Within PET-MAD-S 1.6 (machine-learned potential), Ag8Cd [No. 139] is found to have a bulk modulus of 83 GPa. Within MS1, carbon ditelluride [No. 60] (at 1 GPa) is found to have a harmonic mean of the directional hole effective masses of 0.270 m0. Within r2SCAN+D3(BJ), WSe2 [P-6m2] (-3% biaxial strain in the (0001) plane) is found to have an average volume per atom of 20.1 A^3/atom. As measured, unstrained WSe2 (P63/mmc) has a volume of 20.26 Å³/atom (diffraction). Within PBEsol+DMFT, CoAl6Ge2 [No. 174] (-4.5% uniaxial strain along [11-20]) is found to have a largest long-lived d-shell local moment in the paramagnetic state of 0.072 μ_B, a largest equal-time local magnetic moment of any d shell of 1.299 μ_B and a quasiparticle mass enhancement 1/Z of 1.066.